Simulation summary

cesium manganese bromide CsMnBr₃ (P6₃/mmc, #194)
functional: GGA-PBEsol
remark: not the ground state
mean atomic volume: 32 Å^3/atom
expt.: volume = 32.76 Å³/atom (diffraction)

calcium aluminum gallium oxide Ca₄Al₃GaO₁₀ (Cm, #8)
functional: r²SCAN
mean atomic volume: 11 Å^3/atom

La₄PdPS₂ (P2/m, #10)
functional: PET-OMAD-S (machine-learned potential)
mean atomic volume: 26 Å^3/atom

Ag₂In₄AsPTe₄ (C222, #21)
functional: BEEF-vdW
mean atomic volume: 33 Å^3/atom

intermetallic Mn₆Fe₃CoNi₂ (Cm, #8)
functional: GGA-PBEsol
mean atomic volume: 10 Å^3/atom

intermetallic Mg₄Ni₂PdCu (C2/m, #12)
functional: r²SCAN
mean atomic volume: 15 Å^3/atom

intermetallic NbPtPd₄ (Cmmm, #65)
functional: HSEsol
mean atomic volume: 15 Å^3/atom

In₃GaPSb₃ (R3m, #160)
functional: MACE-MPA-0 (machine-learned potential)
mean atomic volume: 32 Å^3/atom

Pt2CoPdNi4Si4 (I4mm)
functional: LDA
mean atomic volume: 12 Å^3/atom

Co2Ag3Al2 (P-1)
functional: EAM (force field)
remark: doubtful: it relaxed to a cell whose proportions differ from the given one's by over 8%
mean atomic volume: 15 Å^3/atom

intermetallic NiAuSn₆ (R3̄, #148)
functional: PET-OMat-S (machine-learned potential)
mean atomic volume: 25 Å^3/atom

Cr3Si-type Nb₃Rh
functional: WC
mean atomic volume: 17 Å^3/atom
expt.: volume = 16.73 Å³/atom (diffraction)

AlBN₂ (P3m1, #156)
functional: GGA-PBEsol
mean atomic volume: 8 Å^3/atom

CdSe (P42/mnm)
functional: B1WC
mean atomic volume: 29 Å^3/atom
expt.: CdSe (P63mc): volume = 28.05 Å³/atom (diffraction)

copper hafnium sulfide Cu₂HfS₃ (P2₁/m, #11)
functional: GGA-PBEsol
mean atomic volume: 18 Å^3/atom

intermetallic Nb₄VGa₃ (I4/mcm, #140)
functional: MACE-MPA-0 (machine-learned potential)
mean atomic volume: 16 Å^3/atom